PET-OMat-S (machine-learned potential) predicts that V2ScN2I (space group P-6m2) has a VRH shear modulus G of 74.64 GPa, a Young's modulus (Voigt–Reuss–Hill average) of 183.1 GPa, a C11 of 230.2 GPa, a C12 of 56.40 GPa, a C13 of 43.14 GPa and a C33 of 258.6 GPa.

PBEsol predicts that Ga8NAs4Sb3 (space group P3m1) has a unit-cell edge length a of 4.026 Å, a lattice parameter c of 26.64 Å, a mass density of 5.492 g/cm3 and an average nearest-neighbour interatomic distance of 2.411 Å.

HSE06@PBE gives BAl3N2P2 (space group Pm) a calculated E_gap of 1.4 eV.

PBE gives nickel tantalum silicide (Ni2TaSi) (space group P4mm) (remark: without LO-TO splitting) a highest phonon wavenumber at q = 0 (without LO–TO splitting) of 330 cm⁻¹.

MACE-MPA-0 (machine-learned potential) predicts that ordered Hf0.5Ti0.5B2 (space group P6/mmm) (+2.4% uniaxial strain parallel to [0001]) has a total energy per atom referenced to zero strain of 7.494 meV per atom and a longitudinal stress in uniaxial tension (+) or compression (−) of 10.47 GPa.

PET-OMat-S (machine-learned potential) gives InGaNSb (space group P3m1) (+1% biaxial strain in the (0001) plane) an atomic volume of 23 Å^3/atom.

PBE predicts that the Sc-Cu compound ScCu2 (space group I4/mmm) (under 10 GPa pressure) has an atomic volume of 14 Å^3/atom.

HSE06@PBE predicts that potassium bismuth niobium oxide (K2BiNbO6) (space group Fm-3m) has a calculated E_gap of 2.2 eV.

PBEsol gives pyrochlore Sn2Bi2O7 a unit-cell edge length a of 10.63 Å, a mass density of 8.490 g/cm3, an average nearest-neighbour interatomic distance of 2.135 Å, a shortest bond length from Sn to its first coordination sphere of 2.073 Å and a longest Sn–neighbour distance in the first coordination sphere of 2.073 Å.

PBE+D3(BJ) predicts that ordered ZnSe0.8Te0.2 (space group I-4m2) has an atomic volume of 24 Å^3/atom.

MACE-MPA-0 (machine-learned potential) predicts that ordered Ge0.25Si0.75 (space group Cm) has an atomic volume of 22 Å^3/atom.

PBE predicts that rubidium lithium vanadium sulfide (Rb2LiVS4) (space group Fddd) (using the Cs2LiVS4 cell parameters) has a calculated E_gap of 1.6 eV.

PBE gives rock-salt ScN (space group Fm-3m) a unit-cell edge length a of 4.506 Å, a mass density of 4.280 g/cm3, an average nearest-neighbour interatomic distance of 2.253 Å, a shortest bond length from Sc to its first coordination sphere of 2.253 Å and a longest Sc–neighbour distance in the first coordination sphere of 2.253 Å. In the lab, it shows a = 4.502 Å (rocksalt) and a density of 4.21 g/cm³ (B1).

LDA predicts that potassium niobium sulfide (KNbS3) (space group R3m) has an incompressibility of 68 GPa.

PBEsol gives ZrTaVSi6 (space group P2) an atomic volume of 14 Å^3/atom.

PBE gives orthorhombic NiGe (space group Pnma) (ε_biax = +1.6% in the (010) plane) a unit-cell edge length a of 5.488 Å, a unit-cell parameter b of 3.405 Å, a lattice parameter c of 5.943 Å, a mass density of 7.853 g/cm3, an average nearest-neighbour interatomic distance of 2.365 Å and a shortest bond length from Ni to its first coordination sphere of 2.365 Å. Experiment gives NiGe (Pnma) a = 5.4, b = 3.45, c = 5.85 Å (powder, X-ray diffraction, on the paper's own axes).